First-principles data

At the PET-MAD-S 1.6 (machine-learned potential) level, Rh$_{6}$SnPb [Cmmm] shows a volume per atom of 15.4 Å3/atom.
At the r2SCAN+D3(BJ) level, AlIn$_{5}$Ga$_{2}$Te$_{4}$Se$_{4}$ [Pm] shows a volume per atom of 30.7 Å3/atom.
At the DFT (PBEsol) level, KNaTaNbS$_{6}$ [P1] shows a volume per atom of 22.1 Å3/atom.
According to MACE-MPA-0 (machine-learned potential), Sr$_{2}$Bi$_{2}$O$_{2}$S$_{3}$ [C2/m] has a volume per atom of 23.6 Å3/atom.
According to MACE-MPA-0 (machine-learned potential), Ta8V3Mo [I4mm] has a volume per atom of 16.8 Å3/atom.
At the r2SCAN meta-GGA level, CdHg$_{2}$SeO$_{6}$ [P-1] shows a volume per atom of 15.6 Å3/atom. As measured, CdHg2SeO6 (P-1) has a volume of 15.30 Å³/atom (diffraction).
At the HSE06 hybrid DFT level, Na$_{2}$SeS [P6$_{3}$mc] shows a volume per atom of 23.8 Å3/atom.
According to r2SCAN meta-GGA, CaCu$_{2}$O$_{2}$ [I4$_{1}$/amd] has a volume per atom of 13.1 Å3/atom.
At the MACE-MPA-0 (machine-learned potential) level, La$_{2}$Ni$_{3}$Pd$_{3}$Au [Cm] shows a volume per atom of 17.9 Å3/atom.
According to DFT (PBEsol), CdHg$_{3}$Mg$_{2}$O$_{6}$ [P1] has a volume per atom of 15.2 Å3/atom.
At the MACE-MPA-0 (machine-learned potential) level, AlBNP [P3m1] shows a volume per atom of 11.7 Å3/atom.
According to DFT (PBEsol), La$_{2}$TeS$_{2}$ [Fddd] has a volume per atom of 33.6 Å3/atom.
At the r2SCAN meta-GGA level, nickel diantimonide [Pa-3] shows a volume per atom of 20.6 Å3/atom. Measurements on NiSb2 (Pnnm) find a volume of 20.95 Å³/atom (diffraction).
According to r2SCAN meta-GGA, PdAuAgSn$_{2}$ [P3m1] has a volume per atom of 20.6 Å3/atom.
At the rigid-ion Morse (force field) level, BaSr5ZrO8 [Immm] shows a volume per atom of 18.3 Å3/atom.
According to r2SCAN meta-GGA, Ta4NbTe4 [I4/m] (remark: doubtful: it relaxed to a cell whose proportions differ from the given one's by over 8%) has a volume per atom of 23.7 Å3/atom.
At the PET-OMAD-S (machine-learned potential) level, YTi$_{2}$S$_{4}$I [P4/mmm] shows a volume per atom of 24.7 Å3/atom.
According to DFT (PBEsol), ZrTiSi [P4/nmm] has a volume per atom of 17.1 Å3/atom.
At the PET-OMat-S (machine-learned potential) level, Ti4CoNi3Si4 [Pm] shows a volume per atom of 13.1 Å3/atom.
At the PET-OMat-S (machine-learned potential) level, Sc3RhNi2 [P4/mmm] shows a volume per atom of 16.2 Å3/atom.
According to PET-OMAD-S (machine-learned potential), WO2 [Fm-3m] has a volume per atom of 9.7 Å3/atom. In experiments on WO2 (P21/c), the volume is 11.09 Å³/atom (diffraction).
At the DFT (PBEsol) level, Hg2STe [Fdd2] shows a volume per atom of 29.7 Å3/atom.
At the r2SCAN meta-GGA level, Cd$_{2}$ZnSeTe$_{2}$ [Cm] shows a volume per atom of 30.7 Å3/atom.
According to SevenNet-l3i5 (machine-learned potential), HfZr$_{3}$S$_{6}$ [C2/m] has a volume per atom of 20.4 Å3/atom.